DFT results

Crystal & Symmetry & Case & observed & Method & Remark & Calculated smallest valence-to-conduction band gap at the same k-point [eV] \\
\hline
tetragonal CuInGeS4 & I-4, no. 82 & +3% biaxial strain in the (100) plane, other dimensions held & - & HSE06 & - & 2.173 \\
Na4Au2PSb & Amm2 & - & - & MS1 & - & 0.479 \\
CdZn3S3Se & Pmm2 & - & - & HSE06 & - & 2.593 \\
orthorhombic lanthanum gallium oxide & - & +0.75% biaxial strain in the (001) plane & unstrained LaGaO3 (Pnma): band gap = 4.4 eV & optB88-vdW & - & 3.640 \\
orthorhombic ScZnAlO4 & Imma, no. 74 & on the lattice of ScZnGaO4 & - & HSE06 & - & 4.995 \\
tetragonal LiZn2AlS4 & I-42m, no. 121 & - & - & optB88-vdW & - & 2.881 \\
trigonal InAl3N4 & P3m1, no. 156 & at 16 GPa & - & GW (G₀W₀@r2SCAN) & - & 3.067 \\
orthorhombic lithium cyanide & Pmmn, no. 59 & - & - & vdW-DF-cx & - & 4.744 \\
monoclinic indium sesquioxide & C2/m, no. 12 & - & In2O3 (cubic bixbyite, Ia-3): optical gap = 3.75 eV & revTPSS & - & 1.059 \\
C54 RuAl2 & - & +1% biaxial strain in the (100) plane, other dimensions held & - & r2SCAN+SOC & doubtful: the gap is so narrow that the bands may be crossed or inverted & 1.286 \\
chalcopyrite silver aluminum diselenide & I-42d, no. 122 & -2% uniaxial strain along [100] & unstrained AgAlSe2 (chalcopyrite, I-42d): band gap = 2.55 eV & r2SCAN & - & 1.791 \\
tetragonal RbCl2F & P4/mmm, no. 123 & - & - & LDA (VWN) & - & 2.419 \\
AlSb & F-43m & -2% biaxial strain in the (111) plane & unstrained AlSb (F-43m): smallest direct gap = 2.32 eV & HSE06 & - & 2.277 \\
monoclinic CaAsH & P21/m, no. 11 & - & - & PBEsol & doubtful: the gap is so narrow that the bands may be crossed or inverted & 0.349 \\
monoclinic Lu2B2O4SeS & Cm, no. 8 & - & - & DD-PBE0+SOC & - & 5.026 \\
triclinic AuPbAsO4 & P-1, no. 2 & - & - & rev-vdW-DF2 & - & 2.111 \\
K2CaZrS4 & P2/m & - & - & sX-LDA & - & 1.601 \\
CdHg2ZnTe4 & R3m & - & - & PBE0 & - & 1.161 \\
orthorhombic Sr6SiGeO2 & Imm2, no. 44 & at 2 GPa & - & HISS & - & 0.660 \\
orthorhombic LaLu3O6 & Pmn21, no. 31 & +1% biaxial strain in the (100) plane & - & r2SCAN & - & 2.978 \\
orthorhombic zirconium orthogermanate & Cmmm, no. 65 & at 2 GPa & - & r2SCAN & - & 1.981 \\
Sr6TiO8 & Fm-3m & - & - & r2SCAN & - & 3.787 \\
triclinic sodium tribromide & P-1, no. 2 & - & - & MS-PBEl & - & 2.510 \\
SO2 & P212121 & +4.5% shear strain between [001] and [010] & - & TPSSh & - & 4.249 \\